crystal	space group	case	theory	ionization energy [eV]	experimental value
TaRhSn	F-43m	(331) surface, ending in half a plane of Ta over Rh, from the bulk band edges	r²SCAN	5.14	-
ordered GeSe₀.₅S₀.₅	#26	(012) face, outermost layer S, subsurface Se and Ge, from the bulk band edges	r2SCAN+rVV10	5.51	GeSe0.5S0.5 (alloy, Pnma): ionisation energy = 5.6 eV (XPS)
Sc₂IrO₆	#136	(110) face, outermost layer O, subsurface 2 O, from the bulk band edges	HSE	8.02	-
C₁₄H₁₀HgN₆S₂	#15	(201̄) face, outermost layer CNS (out of CHNS), subsurface H (out of CH₂), H (out of CH), half a plane of C, half a plane of C, Hg, HN, half a plane of C, half a plane of C, CHNS, C (out of CH), CH (out of CH₂) and 2 N, from the bulk band edges	r2SCAN+rVV10	6.65	-
Ba₃Mn₂PtO₉	#166	(101̄1) face, outermost layer BaO, subsurface Ba, from the bulk band edges	r2SCAN+U	3.62	-
BaCoO₂	#152	(101̄0) face, outermost layer half a plane of CoO, subsurface CoO, from the bulk band edges	r2SCAN+U	4.17	-
Cu₂BeSiSe₄	#121	(001) face, outermost layer half a plane of Cu, subsurface 2 Se, from the bulk band edges	HSE	4.87	-
YTi₂O₅	#59	(010) face, outermost layer O, subsurface Ti, from the bulk band edges	r²SCAN	2.70	-